When ScHf6N in C2/c, #15 is calculated with r²SCAN, the magnetic moment per atom is 0.0 μB per atom. When delta-GaSe in P63mc is calculated with DD-RSH-CAM with spin-orbit coupling, the calculated energy gap is 2.2 eV. As measured, GaSe (P63mc) has a band gap of 2.3 eV (film, 3 layers, 77 K, scanning tunnelling spectroscopy). When ScNi4As2 in P4_2/mnm, #136 is calculated with r²SCAN, the magnetic moment per atom is 0.0 μB per atom. When In2Se2S in I4_1md, #109 is calculated with r2SCAN+rVV10, the calculated energy gap is 1.8 eV. We ran r²SCAN on YIr2Si2 in I4/mmm, #139 and found that its bulk modulus K is 188 GPa. When Nd2Fe4Co13 in R3m, #160 is calculated with r²SCAN (remark: 4f moments left out), the largest site-resolved magnetic moment is 3.01 μB, the magnetisation μ0M is 1.50 T, the magnitude of the spin polarization at the Fermi level is 64 % and the lowest energy among non-FM spin configurations, referenced to FM is 82 meV per magnetic atom. When La3TaReO10 in Cm is calculated with r²SCAN, the calculated energy gap is 0.8 eV. We ran PBEsol on the (100) face of TiVC in I-42d, #122 and found that its surface energy is 2.9 J/m2. We ran G0W0 with spin-orbit coupling on BaMgO2 in Cmcm and found that its calculated energy gap is 5.6 eV. When VRuP2 in P21/m is calculated with r²SCAN, the largest site-resolved magnetic moment is 1.03 μB, the magnetisation μ0M is 0.00 T, the magnitude of the spin polarization at the Fermi level is 0.00 % and the lowest energy among non-FM spin configurations, referenced to FM is -48 meV per magnetic atom. We ran r2SCAN+rVV10 on Cs3NaTe4 in Immm, #71 and found that its volume per atom is 48 Å3/atom. When LiLaBi in P6_3/mmc, #194 is calculated with r2SCAN+rVV10, the shear elastic modulus is 30 GPa and the E is 74 GPa.